double perovskite Cs2NaTbCl6: calculated and measured properties

Lattice constant a: calculated: DFT (PBEsol) 10.68 Å | expt.: 10.767 Å (elpasolite (cubic K2NaAlF6 type), powder X-ray diffraction); 10.764 Å (powder X-ray diffraction)